DFT results

With PBE, we obtain for a sheet of WSTe (remark: doubtful) an electron affinity (EA) of 3.06 eV. Calculations on Ba3PbMn4O12 (#164) with PBE (remark: not the ground state) yield a net magnetization of 0.60 μ_B/atom. Calculations on MgZn3O4 (#25) with SCAN (remark: doubtful) yield a reciprocal of the direction-averaged inverse hole effective mass of 0.708 m_e. With PBE, we obtain for Ta2VC3 (#164) (remark: doubtful) a density of states at the Fermi energy of 0.395 states/eV per atom. Calculations on InAlBi2 (#115) (+1.6% equibiaxial strain in (001)) with PBE yield a volume of 37.1 A^3/atom. With PW91, we obtain for SiGe (#156) (+1.5% [0001] uniaxial strain) a total energy per atom referenced to zero strain of 2.617 meV atom⁻¹ and a tension-positive uniaxial stress of 2.507 GPa. Calculations on MoSSe (P-6m2) (-1.5% biaxial strain in the (0001) plane) with HSE06 yield a computed energy gap of 1.32 eV. In the lab, MoSSe (P3m1) shows a band gap of 1.96 eV (film, 1 layer, 13 K, scanning tunnelling spectroscopy). With PBE, we obtain for Sn3CGe2 (#119) (+4.5% [110] uniaxial strain) a volume of 25.5 A^3/atom. Calculations on ZrTi6PtSi8 (#6) (+1.5% [001] uniaxial strain) with r²SCAN yield a density of states within about 0.4 eV of the Fermi energy of 0.477 states/eV per atom, a total energy per atom referenced to zero strain of 0.758 meV atom⁻¹ and a tension-positive uniaxial stress of 1.170 GPa. Calculations on Ti3GeO8 (#65) (+2.4% equibiaxial strain in (010)) with GFN1-xTB (tight binding) yield a volume of 9.6 A^3/atom. With r²SCAN, we obtain for VPt2Si3 (#26) (+3% equibiaxial strain in (001)) a volume of 14.9 A^3/atom. Calculations on wurtzite ZnO (#186) with PET-OMAD-S (machine-learned potential) yield a volume of 11.8 A^3/atom. When it is measured, the volume is 11.80 Å³/atom (diffraction). Calculations on SrPt2As2 (#129) (-1.6% equibiaxial strain in (100)) with PET-OMat-S (machine-learned potential) yield a total energy per atom referenced to zero strain of 5.120 meV atom⁻¹ and a mean in-plane stress σ∥ (positive = tensile) of -2.578 GPa. Calculations on rutile GeO2 (P42/mnm) (+1% biaxial strain in the (001) plane) with PBEsol yield a reciprocal of the direction-averaged inverse hole effective mass of 1.292 m_e, a total energy per atom referenced to zero strain of 1.774 meV atom⁻¹ and a mean in-plane stress σ∥ (positive = tensile) of 3.389 GPa. Calculations on CdSO4 (Cmcm) (on the lattice of CaSO4) with PBEsol yield a lowest zone-centre optic mode frequency (negative when imaginary) of 43.80 cm-1, an ε∞ (isotropic average) of 3.164 and a zero-frequency electronic refractive index (directional average) of 1.779. With r²SCAN, we obtain for Li6Mn2O7 (#12) a largest single-site spin moment (m_max) of 2.820 Bohr magnetons. Calculations on infinite-layer CaCuO2 (-4.5% equibiaxial strain in (100)) with PBEsol yield a density of states within about 0.2 eV of the Fermi energy of 0.185 states/eV per atom, a Fermi-surface average of vF of 6.352 10⁵ m/s, a total energy per atom referenced to zero strain of 42.16 meV atom⁻¹ and a mean in-plane stress σ∥ (positive = tensile) of -14.05 GPa. Calculations on Ag3Cu3Al2 (#6) with PET-OMat-S (machine-learned potential) yield a K0 of 109 GPa. With PBE, we obtain for HfSiC2 (#186) an electron effective mass m* of 0.31 m_e. Calculations on α-Ga2O3 (R-3c) with PBEsol+D3 (remark: doubtful: it includes the strain energy of another functional's geometry) yield an E_f of -1.99 eV per atom. In experiments on Ga2O3 (monoclinic, C2/m), the formation enthalpy is -1089.1 kJ/mol (298 K). Calculations on anti-CdCl2-type Cs2O (R-3m) (-1.2% biaxial strain in the (0001) plane) with PET-MAD-S 1.6 (machine-learned potential) (remark: doubtful: it relaxed to a cell whose proportions differ from the given one's by over 8%; without LO-TO splitting) yield a highest optical phonon frequency at Γ of 272 cm-1. Calculations on InAlPAs (#25) (-1.5% equibiaxial strain in (001)) with PBE0@PBE yield a computed min. direct gap of 2.304 eV. Calculations on cubic LaFeO3 (Pm-3m) (at 2 GPa) with PBE yield a density of states within about 0.2 eV of the Fermi energy of 0.446 states/eV per atom, a spin polarization P close to the Fermi level of -52.14 % and a largest single-site spin moment (m_max) of 2.625 Bohr magnetons. Experiment gives LaFeO3 (Pnma) at ambient pressure an ordered moment of 3.77 μB (powder, for Fe, time-of-flight neutron diffraction). Calculations on LiCrTiO4 (#74) (+0.8% equibiaxial strain in (010)) with PBEsol yield a net magnetization of 0.00 μ_B/atom. Calculations on TaWTiN3 (#189) with AM05 (remark: doubtful: it includes the strain energy of another functional's geometry) yield a total-energy difference E − E(ordered P-6) of 2.878 meV atom⁻¹. Calculations on MnRuGe2Si2 (Cmce) with PBE yield a net magnetization of 0.00 μ_B/atom. Calculations on WMoS4 (#187) (+2% [11-20] uniaxial strain) with rev-vdW-DF2 yield a lattice parameter a of 3.173 angstrom, a cell parameter along the c axis of 12.32 angstrom, a crystal density of 6.230 g/cm³, a mean nearest-neighbour (NN) spacing of 2.407 angstrom, a shortest S–neighbor distance in the first coordination shell of 2.404 angstrom and a maximum first-shell S–neighbour separation r_max of 2.427 angstrom. With HSEsol, we obtain for ScAlN2 (P-3m1) a computed min. direct gap of 2.465 eV. With PET-OMat-S (machine-learned potential), we obtain for K5AgSe3 (#189) a C11 of 27.64 GPa, a C12 of 22.40 GPa, a C13 of 0.19 GPa, a C33 of 21.66 GPa and a C44 of -1.74 GPa. With r2SCAN+rVV10, we obtain for TiWO5 (#107) (remark: doubtful) an electron effective mass m* of 0.41 m_e. With LDA, we obtain for Pd3NiSi8 (Cmmm) (on the lattice of Co3NiSi8) a mean nearest-neighbour (NN) spacing of 2.244 angstrom and an average nearest-neighbor distance at the 8-coordinate Pd site of 2.319 angstrom. Calculations on K2PtCl6 (Fm-3m) (on the lattice of K2PtBr6) with TPSS yield a reciprocal of the direction-averaged inverse hole effective mass of 3.481 m_e.